Al2TeSe (space group R3m) | PBE+D3(BJ) | bulk modulus B 28 GPa
YSc2N3 (space group P-3m1), +1% uniaxial strain parallel to [0001] | DFT-r2SCAN | frequency of the lowest Γ-point optical mode (negative values denote imaginary frequencies) 144.8 1/cm
Zr6CN3 (space group R3), +0.75% uniaxial strain along [0001] | DFT (LDA) | near-Fermi-level density of states (DOS, window half-width ≈ 0.2 eV) 0.593 states/eV per atom | strain energy 0.762 meV/atom | uniaxial tensile stress (negative in compression) 2.328 GPa
SnSi5C2 (space group Cm), +1.5% biaxial strain in the (001) plane | DFT-PBE | volume per atom 17.0 Å3/atom
InGa3Al2P2As4 (space group P1), -2% uniaxial strain along [100] | DFT-PBEsol | maximum first-shell As–neighbour separation r_max 2.598 angstrom | average lateral strain 0.516 %
MnFeP2Te6, nanosheet | DFT-PBE (remark: doubtful) | magnetization M 0.28 μB/atom
In2MoO6 (space group P42/mnm) | DFT-PBE | calculated band-gap energy 0.89 eV
ScBi2FeO6 (space group R3), +0.75% biaxial strain in the (0001) plane | PET-OMat-S (machine-learned potential) (remark: not the ground state) | frequency of the lowest Γ-point optical mode (negative values denote imaginary frequencies) 78.38 1/cm
Zn3SO2 (space group Cmc21), +1.5% biaxial strain in the (001) plane, other dimensions held | HSE06@PBE (remark: doubtful: the step to a band edge, which was taken from another method's bands, may not hold here) | calculated band-gap energy 2.54 eV
BaSrTi2O6 (space group I4mm) | MACE-MPA-0+D3(BJ) (machine-learned potential) | volume per atom 12.5 Å3/atom
RuWO5 (space group Amm2) | DFT-r2SCAN | maximum first-shell Ru–neighbour separation r_max 2.117 angstrom
Cu3AsP2Cl2 (space group Fmm2) | PET-OMAD-S (machine-learned potential) | volume per atom 19.0 Å3/atom
HfAgGa2 (space group P4/mmm), -1.5% biaxial strain in the (001) plane | DFT-r2SCAN | volume per atom 16.8 Å3/atom
Bi-I | SevenNet-l3i5 (machine-learned potential) | volume per atom 36.9 Å3/atom [lab value: volume = 35.07 Å³/atom (78 K, diffraction)]
CaPbHf2O6 (space group Pmm2) | BLYP (remark: doubtful: it includes the strain energy of another functional's geometry) | ΔHf -3.01 eV atom⁻¹
SnPbSSe (space group R3m) | DFT-r2SCAN | volume per atom 27.0 Å3/atom